Computed values

Calculations on delafossite CuRhO2 (R-3m) with DFT-r2SCAN yield a theoretical smallest direct gap of 1.437 eV.
Calculations on M'-YTaO4 (P2/c) (+1.6% uniaxial strain along [100]) with DFT-PBE yield a theoretical smallest direct gap of 4.349 eV. In experiments on unstrained YTaO4 (C2/c), the optical gap is 5.0 eV (single crystal, absorption edge from Tauc plots of polarized transmittance).
With PBE0@PBE, we obtain for a sheet of GeSb2Se2Te2 a theoretical smallest direct gap of 0.999 eV.
Calculations on Sn2S3Se (Cm, No. 8) with HSE06@PBE yield a theoretical smallest direct gap of 1.447 eV.